Simulation summary

We ran DFT (PBE) on Al2NiO4 [Fddd, #70] and found that its max. atomic spin moment ms is 1.596 μB. We ran PBE+U on a freestanding sheet of Cr3InO4Cl4 [Fmm2, #42] (N = 2 layers) and found that its max. atomic spin moment ms is 2.958 μB. We ran DFT (PBEsol) on TiSrLiH6 [F-43m, #216] and found that its max. atomic spin moment ms is 0.739 μB. When VPBr [P63mc, #186] is calculated with r2SCAN+rVV10, the max. atomic spin moment ms is 0.576 μB. When LiMnF3 [R-3] is calculated with DFT (r2SCAN), the max. atomic spin moment ms is 4.596 μB. We ran DFT (r2SCAN) on the (0001) surface of PrH3O3 [P63/m] (3.7 Å film) and found that its max. atomic spin moment ms is 1.860 μB. When a (010) slab of NiCoF4 [Cmmm, #65] (slab thickness = 10.0 Å) is calculated with DFT (PBE), the max. atomic spin moment ms is 2.723 μB, the electronic DOS in a window of about ±0.2 eV centered on the Fermi energy is 0.482 states/eV per atom and the spin polarization P close to the Fermi level is -100 %. When CrBr3 [R-3] is calculated with vdW-DF2, the max. atomic spin moment ms is 3.168 μB. When it is measured, the ordered moment is 2.74 μB (for Cr, extrapolated to 0 K, by neutron diffraction, on a powder).